Simulation summary

1. CeMgPd (No. 189): DFT (PBEsol) N(E) within ~0.4 eV of EF 3.066 states/eV per atom, spin polarization ratio near the Fermi energy 48.27 %, largest atomic spin magnetic moment 0.626 Bohr magnetons
2. ordered AlAs₀.₅Sb₀.₅ (No. 160): r2SCAN+rVV10 (remark: doubtful: it includes the strain energy of another functional's geometry) ΔHf -0.37 eV atom⁻¹
3. anatase HfO2 (I41/amd), neutral O interstitial, 30-atom cell, Hf-rich: DFT (PBEsol) formation energy E_f 6.16 eV
4. NbWCN (Pmm2): DFT-LDA N(E) within ~0.4 eV of EF 0.128 states/eV per atom
5. AsHg₂I (No. 160), 2D sheet, 3 layers: PBE+D3(BJ) mean NN distance 2.692 angstrom, thickness between the outermost atoms 19.46 angstrom, mean interlayer distance 7.646 angstrom
6. S₃Ti (No. 11), 2D sheet, 2 layers: HSE06 hybrid DFT valence band maximum below the vacuum level 5.84 eV
7. W (110) surface (No. 229), 6.8 Å film: spline MEAM (force field) surface energy per unit area 2.93 J/m2 [experimental value: W (Im-3m): mean surface energy 2.8 J/m² (crystal-vapor)]
8. Nb₂S₅Se₂TeW₂ (No. 6): DFT (PBE) calculated band gap 0.00 eV
9. hexagonal La2O3 (P-3m1): vdW-DF2 mean atomic volume 17.8 Å3/atom [experimental value: La2O3 (Ia-3): volume 18.62 Å³/atom (diffraction)]
10. CaCdSi2O6 (C2/c), neutral Cd vacancy, 40-atom cell, from the pure elements: DFT (PBEsol) formation energy E_f 5.58 eV
11. Pt₂Se₆Sn (No. 164), neutral Sn on the Pt site, 36-atom cell: DFT-LDA (remark: doubtful: the average over energy may be far from the value at the Fermi level itself, and can even change the other way) N(E) within ~0.4 eV of EF 0.169 states/eV per atom
12. Ge₅Si (No. 44): PET-MAD-S 1.6 (machine-learned potential) mean atomic volume 22.4 Å3/atom